DFT results

crystal  space group  system  observed  functional  remark  calculated band gap [eV]
LuScTe2BrCl  Pmm2  (001)-plane biaxial strain: +3%  -  HISS  -  1.9
GeBr2 (germanium(II) bromide)  P-3m1  -  -  r2SCAN+rVV10  -  2.4
Cd2Mg2SeTe3  R3m  -  -  evGW0@r2SCAN  -  2.3
In5Sb3Te3  Pmm2  -  -  HSE06  -  0.6
BaCaZn2Pb2  P-3m1  -  -  AM05  -  0.0
NbZr3Ti2N6  P-3m1  -  -  HSE12  -  0.0
MgPtH4  Immm  -  -  HSE06  -  0.0
AgZnHgI5  P1  -  -  r2SCAN+D3(BJ)-ATM  -  2.1
Tl2Ga2S3Te  P3m1  at 0.5 GPa  -  TM  -  0.3
SnSO  P21212  -  -  r2SCAN+rVV10  -  0.0
Ga2AlN3  Cmc21  -  Ga2AlN3 (alloy, P63mc): band gap = 4.09 eV (film, photoluminescence peak)  HISS  -  4.9
NbS2F2  P-1  at a pressure of 2 GPa  -  HSE06+D3(BJ)  -  2.6
PtRhCuAl3  Pmm2  on the lattice of PtAgCuAl3  -  r2SCAN  -  0.0
Al2NP  R3m  at a pressure of 2.5 GPa  -  PBEsol  -  0.0
In2O3 (diindium trioxide)  C2/m  -  In2O3 (cubic, Ia-3): band gap = 2.8 eV  PBEsol  -  0.6
Sc2LuAlO6  R-3  -  -  DD-r2SCANH  -  7.4
FeBe3  P4/mmm  +0.8% uniaxial strain along [110]  -  PBEsol  not the ground state  0.0
KAgZnSeS  P-1  at the lattice parameters of KAgCdSeS  -  HSE06  doubtful: it relaxed to a cell whose proportions differ from the given one's by over 8%  2.7
HfPdAgSn  F-43m  -  -  HISS  -  0.0
K2BaMo2O8  R-3m  -  -  WC  -  4.5
Mg2Cd3S3Se2  R3m  (0001)-plane biaxial strain: +1.5%  -  optB88-vdW  -  0.9
KAuS  Cmcm  -  -  GW (G0W0 from r2SCAN)  -  3.3
Mg3N2 (trimagnesium dinitride)  R-3c  at a pressure of 16 GPa  Mg3N2 (anti-bixbyite, Ia-3) at ambient pressure: band gap = 2.8 eV  DD-RSH-CAM  -  3.3
half-Heusler TaRuSb  -  +3.6% strain applied along the [001] axis  -  HSE06  -  1.2